Simulation summary

Y6In3O2(101) slab (space group I4/mmm, no. 139), d_slab = 13.7 Å by r2SCAN meta-GGA → surface energy 1.05 J m⁻²
HfPdGe (space group Pnma, no. 62) by optB88-vdW (remark: doubtful: it includes the strain energy of another functional's geometry) → ΔEf -0.79 eV atom⁻¹
ordered In1.5Al0.5NAs (space group Cm, no. 8), substitutional Sn on the In site (next to 1 N), 1 of 12 replaced by DFT (PBEsol) → DOS near EF (about ±0.4 eV) 0.168 states/eV per atom
wurtzite-stannite MgCu2SiSe4, substitutional Bi on the Si site, 1 of 4 replaced by rMS-RPBEl (remark: doubtful: it includes the strain energy of another functional's geometry) → ΔE_sub 1.49 eV
BaSrPd2Zn2 (space group P-3m1), neutral Sr-on-Ba antisite, 24-atom cell by r2SCAN meta-GGA → mean outward relaxation of the nearest neighbours around the defect -0.034 Å, largest displacement magnitude among host-lattice atoms 0.040 Å
CsFe2P2 (space group I4/mmm, no. 139) by TM → DOS near EF (about ±0.4 eV) 0.882 states/eV per atom
α-nickel molybdate by PBEsol+U → highest spin magnetic moment among all atomic sites 1.645 μ_B; vs expt.: ordered moment 1.62 μB (for Ni, 1.5 K, neutron powder diffraction)
CaP4(010) slab (space group P21/c, no. 14), d_slab = 12.9 Å by HSE06 hybrid DFT → surface energy 0.83 J m⁻²
CaAuZn3 (space group Cmcm, no. 63) by DFT-LDA (remark: doubtful: it includes the strain energy of another functional's geometry) → ΔEf -0.31 eV atom⁻¹
hexagonal gallium nitride, substitutional Ca on the Ga site, 1 of 18 replaced by HSE06 hybrid DFT → theoretical largest energy gap near the Fermi level 2.646 eV, theoretical electronic gap between occupied and empty levels 0.000 eV, M_tot per cell 1 μ_B, highest spin magnetic moment among all atomic sites 0.165 μ_B; vs expt.: undoped GaN (P63mc): band gap 3.4 eV (bulk)
Nb4Ru5Zn (space group P4/mmm), (110) surface, 4.4 Å film by DFT (PBEsol) (remark: doubtful) → DOS near EF (about ±0.2 eV) 0.888 states/eV per atom
Ti2GaC MAX phase(11-20) slab (space group P63/mmc, no. 194), d_slab = 4.6 Å by AM05 → DOS near EF (about ±0.2 eV) 0.773 states/eV per atom
HfTi2VN4 (space group P4mm, no. 99), substitutional Zr on the Ti site (site 1 of 2), 1 of 8 replaced by r2SCAN+D3(BJ)-ATM → DOS near EF (about ±0.4 eV) 0.532 states/eV per atom
cubic perovskite strontium metasilicate, substitutional Ti on the Sr site, 1 of 8 replaced by DFT (PBEsol) → lattice constant a 3.647 Å, change in cell volume per atom -0.362 %
Mg2CuNiGe2 (space group Ibam, no. 72) by HSE06 hybrid DFT → theoretical band gap Eg 0.00 eV
BiAsSe3, neutral missing Se atom (next to 3 Bi) in a sheet, 45-atom host supercell by HISS+SOC (remark: doubtful) → conduction band minimum below the vacuum level 5.08 eV